RbHoO2 (R-3m): calculated and measured properties

Volume: calculated: r2SCAN 16.81 Å³/atom; PBE 17.27 Å³/atom | expt.: 16.76 Å³/atom (diffraction)